DFT results

Calculations on C2O4Pb (P-1, triclinic) ((001) biaxial strain, ε = -0.5%) with rev-vdW-DF2 yield a lattice parameter along the a axis of 5.508 Å, a lattice parameter b of 5.641 Å, a c lattice constant of 6.873 Å, a volumetric mass density of 5.343 g/cm³, a mean distance to the closest neighbouring atom of 1.440 Å and a shortest C nearest-neighbour distance of 1.259 Å.
Calculations on CuInTe2 (R3m, rhombohedral) ((0001) biaxial strain, ε = -1.6%) with DFT (PBEsol) yield a lattice parameter along the a axis of 4.277 Å, a c lattice constant of 21.74 Å, a volumetric mass density of 6.271 g/cm³, a mean distance to the closest neighbouring atom of 2.597 Å, a shortest Te nearest-neighbour distance of 2.520 Å and a longest Te–neighbour distance in the first coordination sphere of 2.836 Å. When unstrained CuInTe2 (chalcopyrite, I-42d) is measured, the density is 6.1 g/cm³.
Calculations on Eu2O5V2 (Ima2, orthorhombic) with PBE+U yield a lattice parameter along the a axis of 15.72 Å, a lattice parameter b of 5.824 Å and a c lattice constant of 5.576 Å.
With DFT (PBE), we obtain for K4P2Zn (R-3m, rhombohedral) ((0001) biaxial strain, ε = -0.5%) a lattice parameter along the a axis of 5.629 Å, a c lattice constant of 26.31 Å, a volumetric mass density of 1.958 g/cm³, a mean distance to the closest neighbouring atom of 2.844 Å, a shortest Zn nearest-neighbour distance of 2.224 Å and a longest Zn–neighbour distance in the first coordination sphere of 2.224 Å. When unstrained K4P2Zn (R-3m) is measured, a = 5.664, c = 26.101 Å (diffraction).
With PBE+U, we obtain for CoF6Nb (P42/mcm, tetragonal) a lattice parameter along the a axis of 4.843 Å and a c lattice constant of 8.536 Å.
Calculations on cubic perovskite O3RuSr (under 3 GPa pressure) with DFT (PBE) (remark: not the ground state) yield a lattice parameter along the a axis of 3.947 Å, a volumetric mass density of 6.390 g/cm³, a mean distance to the closest neighbouring atom of 2.137 Å, a shortest Sr nearest-neighbour distance of 2.791 Å, a longest Sr–neighbour distance in the first coordination sphere of 2.791 Å and a relative volume change of -1.848 %. Experiment gives O3RuSr (orthorhombic perovskite, Pnma) at ambient pressure a density of 6518 kg/m³.
With DFT (PBE), we obtain for MoNbScV (Pm, monoclinic) a lattice parameter along the a axis of 2.828 Å, a lattice parameter b of 4.463 Å, a c lattice constant of 5.503 Å, a volumetric mass density of 6.926 g/cm³, a mean distance to the closest neighbouring atom of 2.713 Å and a conventional unit cell angle β of 100.6 deg.
Calculations on ordered PtGe0.5Si0.5 (P21/m, monoclinic) with DFT (PBEsol) yield a lattice parameter along the a axis of 5.662 Å, a lattice parameter b of 3.651 Å, a c lattice constant of 6.032 Å, a volumetric mass density of 13.07 g/cm³, a mean distance to the closest neighbouring atom of 2.445 Å and a conventional unit cell angle β of 90.31 deg.
With DFT (PBEsol), we obtain for HfCo6Ge6 (P6/mmm) (+2.4% biaxial strain in the (0001) plane) a lattice parameter along the a axis of 5.099 Å, a c lattice constant of 7.587 Å, a volumetric mass density of 9.409 g/cm³, a mean distance to the closest neighbouring atom of 2.418 Å, a shortest Hf nearest-neighbour distance of 2.576 Å and a longest Hf–neighbour distance in the first coordination sphere of 3.174 Å.
With DFT (PBEsol), we obtain for thiospinel FeIn2S4 (moments aligned ferromagnetically) a lattice parameter along the a axis of 10.50 Å, a volumetric mass density of 4.748 g/cm³ and a mean distance to the closest neighbouring atom of 2.378 Å. Experimentally, FeIn2S4 (indite, Fd-3m) has a density of 4.59 g/cm³ (given as specific gravity). Experimentally, FeIn2S4 (spinel, Fd-3m) has a = 10.61 Å (298 K).
Calculations on InGaAs2 (R3m) (-3% biaxial strain in the (0001) plane) with DFT (PBE) yield a lattice parameter along the a axis of 4.098 Å, a c lattice constant of 42.13 Å, a volumetric mass density of 5.438 g/cm³, a mean distance to the closest neighbouring atom of 2.528 Å, a shortest Ga nearest-neighbour distance of 2.479 Å and a longest Ga–neighbour distance in the first coordination sphere of 2.504 Å.
With DFT (PBEsol), we obtain for HfO5W (Cm, monoclinic) ((100) biaxial strain, ε = +0.5%) a lattice parameter along the a axis of 13.15 Å, a lattice parameter b of 3.854 Å, a c lattice constant of 3.923 Å, a volumetric mass density of 7.388 g/cm³, a mean distance to the closest neighbouring atom of 1.891 Å and a shortest W nearest-neighbour distance of 1.778 Å.